compound & space group & case & theory & remark & result & experiment \\
\hline
ScSiSe3 & P-31m & on the lattice of ScSiTe3 & HSE06+D3 & - & calculated band gap 2.23 eV & - \\
CaPb4S5 & I4/m & - & PET-OMat-S (machine-learned potential) & - & elastic constant C44 17.69 GPa; Poisson's ratio (Hill average) 0.274; longitudinal speed of sound in a polycrystal 3.747 km/s; transverse speed of sound in a polycrystal 2.090 km/s; elastic Debye temperature 232.5 K & - \\
W3TiC2Ge2 & P3m1 & on the lattice of Nb3TiC2Ge2 & r2SCAN+SOC & - & density of states within about 0.2 eV of the Fermi level 0.394 states/eV per atom & - \\
21H-carborundum & P3m1 & ε$_{biax}$ = +1.5% in the (0001) plane & HSE06 & - & calculated band gap 2.41 eV & unstrained SiC (4H polytype, P63mc): band gap = 3.26 eV \\
SnH4 & I-43m & - & HSE06+D3 & doubtful: two programs disagree under rev-vdW-DF2 & calculated band gap 6.99 eV & - \\
ordered In$_{0.875}$Ga$_{0.125}$P$_{0.625}$Sb$_{0.375}$ & R3m & ε$_{biax}$ = +1.5% in the (0001) plane & r2SCAN & - & volume 29.0 Å³/atom & - \\
Be$_5$Fe intermetallic & F$\bar{4}$3m & uniaxial [001] strain of +3%, laterally clamped & PBEsol & - & mean distance to the nearest neighbour 2.161 Å; shortest distance from Be to its first shell of neighbours 2.038 Å; longest distance from Be to its first shell of neighbours 2.533 Å & - \\
Ga$_2$B$_2$P$_3$Sb & R3m & ε$_{biax}$ = +1.5% in the (0001) plane & HSE06 & - & calculated band gap 1.16 eV & - \\
W$_3$SSe$_5$ & Cm & - & r2SCAN+rVV10 & - & formation energy -0.48 eV/atom & - \\
BaMn$_2$Al$_2$ intermetallic & I4/mmm & in the BaMn$_2$Sn$_2$ lattice & PBEsol & - & mean distance to the nearest neighbour 2.860 Å; mean distance from the Al site to its 5 nearest neighbours 2.745 Å & - \\
RuRhCo$_6$ intermetallic & Pmm2 & (001) in-plane biaxial strain of +2%, no out-of-plane cell relaxation & r2SCAN & - & density of states within about 0.2 eV of the Fermi level 0.979 states/eV per atom; spin polarisation near the Fermi level -36.50 %; largest spin moment on one atom 1.942 μB & - \\
ordered SnSe$_{0.5}$Te$_{0.5}$ & - & isolated sheet, in-plane ε$_{xx}$ = ε$_{yy}$ = +1.2% & LDA & - & electron affinity 4.02 eV & - \\